Simulation summary

## Y2O2(O2) in C2/m
r2SCAN results
volume: 12.9 Å³/atom
expt.: Y2O2(O2) (P21/c): volume 17.16 Å³/atom (diffraction)

## YPt2B in No. 180, holes
r²SCAN+SOC results
remark: The undoped crystal's own electrons and holes change the coefficient by 10 μV/K or more up to 10²¹ per cm³ at 300 K, up to 10²¹ at 600 K and up to 10²¹ at 900 K, and the second set's often at heavier doping and lower temperature too. Those values, of which some even have their sign reversed, hang on the overlap, and on giving electrons and holes the same relaxation time. r2SCAN can close a real gap. HSE06 gives these bands no gap
absolute Seebeck coefficient S(T = 600 K) at doping level N = 1e+18 cm⁻³: -18 μV K⁻¹
absolute Seebeck coefficient S(T = 600 K) at doping level N = 1e+19 cm⁻³: -18 μV K⁻¹
absolute Seebeck coefficient S(T = 600 K) at doping level N = 1e+20 cm⁻³: -14 μV K⁻¹
absolute Seebeck coefficient S(T = 600 K) at doping level N = 1e+21 cm⁻³: 16 μV K⁻¹

## Ni2HfSnO6 in No. 146
r²SCAN+U results
root-mean-square displacement of Ni along one axis at 0 K: 0.038 angstrom
root-mean-square displacement of Hf along one axis at 0 K: 0.028 angstrom
root-mean-square displacement of Sn along one axis at 0 K: 0.029 angstrom
root-mean-square displacement of O along one axis at 0 K: 0.052 angstrom

## zinc-blende gallium(III) nitride in No. 216, at 600 K
r2SCAN results
median heat-carrier MFP: 110 nm
median vg (heat carriers): 3.9 km s⁻¹
median lifetime of heat-carrying phonons: 22 ps

## TbSF in No. 129
r²SCAN+SOC results
intrinsic Seebeck coefficient at 900 K with DOS scattering: -866 μV K⁻¹

## Zr3SiC in No. 63
r2SCAN results
superconducting gap parameter Δ: 0.055 meV
London length λL: 61 nm
ξ: 1200 nm
electronic specific heat coefficient γ including electron-phonon enhancement: 8.3 mJ/(K² mol of formula units)
density of states at the Fermi level for both spins: 0.51 per eV per atom
unscreened plasma frequency: 3.8 eV

## neodymium oxytungstate in No. 19
r2SCAN results
vibrational Helmholtz free energy at 50 K: 63 meV/atom
vibrational Helmholtz free energy at 100 K: 61 meV/atom
vibrational Helmholtz free energy at 200 K: 50 meV/atom
vibrational Helmholtz free energy at 298 K: 32 meV/atom
vibrational Helmholtz free energy at 600 K: -62 meV/atom
vibrational Helmholtz free energy at 1000 K: -242 meV/atom

## Sr3BiO3Cl3 in Pnma
r2SCAN results
average on-site harmonic force constant for strontium: 101 N/m
average on-site harmonic force constant for bismuth: 317 N/m
average on-site harmonic force constant for oxygen: 158 N/m
average on-site harmonic force constant for chlorine: 46 N/m